{"compound": "Ba3Au(110)", "space_group": "Cmcm, #63", "system": "4.2-Å-thick slab", "method": "PBEsol", "E_vac − EF [eV]": 2.38}
{"compound": "ordered HgSe0.6Te0.4(100)", "space_group": "Imm2, #44", "system": "8.9-Å-thick slab", "method": "optPBE-vdW", "remark": "doubtful: the cells may differ in a second way, such as a distortion that only some of them made, so their differences needn't come from the stated change", "ionization potential [eV]": 5.32}
{"compound": "minium (Pb3O4)", "system": "Cd on the Pb site (6-fold site), site fraction 1/12", "method": "WC", "remark": "doubtful: it includes the strain energy of another functional's geometry", "energy of substitution [eV]": 1.77}
{"compound": "BaTiNiAs2", "system": "thin (100)-oriented layer, approx. thickness 12 Å, Hf instead of the outermost Ti", "method": "PBEsol", "avg. NN distance rNN [Å]": 2.597, "out-of-plane distance between the outermost atoms [Å]": 10.21, "first-neighbor distance from a substitutional site to the film's host atoms [Å]": 2.545}
{"compound": "CaPtZn3", "system": "thin (110)-oriented layer, t_film ≈ 10 Å, surface ∥ parent {112}_tet, La replacing the outermost Ca", "method": "r²SCAN", "density of states within about 0.2 eV of the Fermi energy [states/eV per atom]": 0.465}
{"compound": "ScRhAu2", "space_group": "I-4m2, #119", "system": "Pd on the Au site (site 2 of 2), site fraction 1/16", "method": "vdW-DF3-opt2", "remark": "doubtful: it includes the strain energy of another functional's geometry", "energy of substitution [eV]": -0.03}
{"compound": "namansilite (NaMnSi2O6)", "system": "(110)-oriented surface, 12.6-Å-thick slab", "method": "BLYP", "net magnetic moment μ [μB/atom]": 0.40}
{"compound": "MgLaRhSi2(100)", "space_group": "I-4m2, #119", "system": "4.1-Å-thick slab", "method": "r²SCAN", "E_vac − EF [eV]": 2.91}
{"compound": "Hg4BiS2Cl5", "space_group": "P2_1, #4", "measured": "a = 8.015, b = 10.457, c = 8.753 Å (powder X-ray diffraction, on the paper's own axes)", "method": "r²SCAN", "unit cell dimension a [Å]": 8.134, "lattice parameter b [Å]": 10.49, "length of lattice vector c [Å]": 8.898, "β angle of the conventional unit cell [°]": 112.4}
{"compound": "ScTiNi4Al2", "space_group": "P4/mmm, #123", "system": "In on the Al site (14-fold site), site fraction 1/8", "method": "SevenNet-0 (machine-learned potential)", "energy of substitution [eV]": 0.51}
{"compound": "Sc5ZrRh4", "space_group": "P4/mmm, #123", "method": "r²SCAN", "unit cell dimension a [Å]": 3.216, "length of lattice vector c [Å]": 17.36}
{"compound": "V3Mo2Ru(010)", "space_group": "Cmmm, #65", "system": "12.8-Å-thick slab", "method": "PBEsol", "E_vac − EF [eV]": 4.59}